Calculated properties

As measured, PbTiO3 (I4/m) has a volume of 14.65 Å³/atom (293 K, diffraction).
Q: What does MACE-MPA-0 (machine-learned potential) give for pre-perovskite lead titanate?
A: The volume is 15.4 Å³/atom.

Task: estimate the MACE-MPA-0 (machine-learned potential) result for Zn5Se2Te3 [R3m, rhombohedral] ((0001) biaxial strain, ε = -2.4%).
Answer: volume 26.5 Å³/atom

Task: estimate the MACE-MPA-0 (machine-learned potential) result for GaAl2As3 [Cm, monoclinic] (Cm chemical order, 39% hetero-pairs).
Answer: volume 23.5 Å³/atom

Task: estimate the rigid-ion Morse (force field) result for titanium orthosilicate [Cmmm, orthorhombic] (uniaxial strain ∥ [001]: +2%).
Answer: volume 9.4 Å³/atom

Measurements on AlTaO4 (C2/m) at ambient pressure find a volume of 11.73 Å³/atom (diffraction).
Q: What does PBE give for aluminum tantalate [P-4m2, tetragonal] (at p = 12 GPa)?
A: The volume is 9.5 Å³/atom.

Experimentally, RhTe (P63/mmc) has a volume of 19.51 Å³/atom (diffraction).
Q: What does PBEsol give for RhTe [P63mc]?
A: The volume is 22.6 Å³/atom.

When unstrained CsCl (Pm-3m) is measured, the volume is 35.04 Å³/atom (diffraction).
Q: What does CHGNet 0.3.0 (machine-learned potential) give for alpha-cesium chloride ((001) biaxial strain, ε = +1.5%)?
A: The volume is 38.4 Å³/atom.

When TaVO5 (Pnma) at ambient pressure is measured, the volume is 16.19 Å³/atom (diffraction).
Task: estimate the MACE-MPA-0 (machine-learned potential) result for TaVO5 [Pm] (at 1.5 GPa).
Answer: volume 13.0 Å³/atom

As measured, NaTl (Fd-3m) has a volume of 26.19 Å³/atom (diffraction).
Q: What does PBE give for NaTl [Fd-3m]?
A: The volume is 28.3 Å³/atom.

Task: estimate the PET-OMat-S (machine-learned potential) result for Lu2PN [P4/mmm, tetragonal].
Answer: volume 17.6 Å³/atom

As measured, unstrained Si2N2O (Cmc21) has a volume of 11.82 Å³/atom (diffraction).
Task: estimate the PBE result for Si2N2O [Cmc21] (+2.4% biaxial strain in the (010) plane).
Answer: volume 12.6 Å³/atom

As measured, SrSnO3 (Pnma) has a volume of 13.13 Å³/atom (diffraction).
Task: estimate the PBE result for cubic strontium stannate [Pm-3m, cubic].
Answer: volume 13.8 Å³/atom

Q: What does PBEsol give for TiSi2O6 [C2, monoclinic] ((100) biaxial strain, ε = +1%)?
A: The volume is 15.0 Å³/atom.

Q: What does GFN1-xTB (tight binding) give for Ti8CN7 [Cmmm, orthorhombic] ((001) biaxial strain, ε = +2%)?
A: The volume is 9.5 Å³/atom.

Task: estimate the PBE+D3(BJ) result for TiPtTe4 [P2/m, monoclinic] (at p = 6 GPa).
Answer: volume 23.2 Å³/atom

As measured, Sn (Fd-3m) has a volume of 34.19 Å³/atom (diffraction).
Task: estimate the AM05 result for alpha-Sn [Fd-3m].
Answer: volume 35.3 Å³/atom

Q: What does MACE-MPA-0 (machine-learned potential) give for GaAl3O6 [R3, rhombohedral]?
A: The volume is 9.0 Å³/atom.

Q: What does PBEsol give for RbZrFeAs2 [I-4m2, tetragonal] (ferromagnetic (101) planes stacked antiferromagnetically)?
A: The volume is 25.1 Å³/atom.

Task: estimate the PBE result for Ga2AlSbN2As2 [P3m1].
Answer: volume 17.8 Å³/atom

Q: What does PET-OMAD-S (machine-learned potential) give for SiSn [Pm-3m, cubic]?
A: The volume is 20.5 Å³/atom.

In experiments on InN (P63mc), the volume is 15.39 Å³/atom (diffraction).
Task: estimate the PBE+D3(BJ) result for rock-salt indium nitride [Fm-3m, cubic].
Answer: volume 12.7 Å³/atom

Task: estimate the PBEsol result for Sn3C2Ge [P6_3mc, hexagonal] ((0001) biaxial strain, ε = -2.25%).
Answer: volume 19.2 Å³/atom

Task: estimate the r2SCAN+D3(BJ) result for TaSnPt2S8 [P2/m, monoclinic].
Answer: volume 20.3 Å³/atom

Q: What does r2SCAN give for YSc2AlN4 [Cmme, orthorhombic]?
A: The volume is 11.7 Å³/atom.

Q: What does r2SCAN give for SnGe [P3m1, trigonal] ((0001) biaxial strain, ε = -2%)?
A: The volume is 28.0 Å³/atom.

Task: estimate the LDA result for FeOCl-type zirconium nitride iodide.
Answer: volume 23.2 Å³/atom

When unstrained AuSn (P63/mmc) is measured, the volume is 22.35 Å³/atom (diffraction).
Q: What does PET-OMAD-S (machine-learned potential) give for yuanjiangite (AuSn) (uniaxial strain ∥ [1-100]: -2%)?
A: The volume is 22.4 Å³/atom.

Q: What does MACE-MPA-0 (machine-learned potential) give for wurtzite beryllium selenide ((0001) biaxial strain, ε = +1.5%)?
A: The volume is 18.3 Å³/atom.

Q: What does MACE-MPA-0+D3(BJ) (machine-learned potential) give for WMoSe2Te2 [P3m1, trigonal] (uniaxial strain ∥ [1-100]: -1.6%)?
A: The volume is 22.3 Å³/atom.

As measured, Li8GeO6 (P63cm) has a volume of 9.37 Å³/atom (diffraction).
Q: What does PET-OMat-S (machine-learned potential) give for Li8GeO6 [P6_3cm, hexagonal]?
A: The volume is 9.6 Å³/atom.

Experiment gives TiAl2 (Cmmm) a volume of 16.09 Å³/atom (diffraction).
Q: What does PET-OMAD-S (machine-learned potential) give for TiAl2 [Cmmm]?
A: The volume is 15.6 Å³/atom.

Experiment gives unstrained Pt3Ga (P4/mbm) a volume of 14.76 Å³/atom (diffraction).
Task: estimate the revTPSS result for L12 Pt3Ga (uniaxial strain ∥ [001]: +3%).
Answer: volume 14.8 Å³/atom